crystal & space group & case & theory & remark & result & observed \\
\hline
wurtzite InAs & P63mc & +1.6% uniaxial strain along [0001], other dimensions held & PET-MAD-S 1.6+D3(BJ) (machine-learned potential) & - & wavenumber of the lowest-lying optical phonon at the Brillouin zone centre (negative if imaginary) 49.81 1/cm & - \\
As2IrLiO6 & R3, #146 & - & hybrid DFT (HSE06) & doubtful: it relaxed to a cell whose proportions differ from the given one's by over 8% & calculated energy gap 2.67 eV & - \\
AgAsY & P6_3/mmc, #194 & - & HISS & - & calculated energy gap 0.00 eV & - \\
Ag2Br6PbSn & Cm, #8 & -1% biaxial strain in the (001) plane & hybrid DFT (HSE06) & - & calculated energy gap 3.49 eV & - \\
PbSSe3Sn2Zn & Cm, #8 & - & DFT (r2SCAN) & - & ΔHf -0.56 eV/atom & - \\
Cd2PPbSb3Sn & P1, #1 & - & DFT (r2SCAN) & - & wavenumber of the lowest-lying optical phonon at the Brillouin zone centre (negative if imaginary) 35.20 1/cm & - \\
GeSi & P3m1, #156 & - & DFT (r2SCAN) & without LO-TO splitting & highest phonon wavenumber at q = 0 (without LO–TO splitting) 415 1/cm & Si0.5Ge0.5 (diamond-type random alloy, Fd-3m): highest zone-centre phonon = 490 cm⁻¹ (film, 300 K, Raman scattering) \\
CsScTe2 & P6_3/mmc, #194 & - & DFT (LDA) & without LO-TO splitting & highest phonon wavenumber at q = 0 (without LO–TO splitting) 247 1/cm & - \\